{"compound": "HgMgTe2", "space_group": "R3m", "method": "PET-OMat-S (machine-learned potential)", "volume [Å³/atom]": 35.7}
{"compound": "Ag", "system": "-0.75% equibiaxial strain in (110)", "method": "EAM (force field)", "volume [Å³/atom]": 17.0, "expt.": "unstrained Ag (Fm-3m): volume = 16.87 Å³/atom (diffraction)"}
{"compound": "Y4Hf3", "space_group": "I4/mmm", "system": "+3% equibiaxial strain in (001)", "method": "r2SCAN", "volume [Å³/atom]": 28.2}
{"compound": "O2BrF", "space_group": "Cc", "method": "HSE06+D3", "volume [Å³/atom]": 17.3}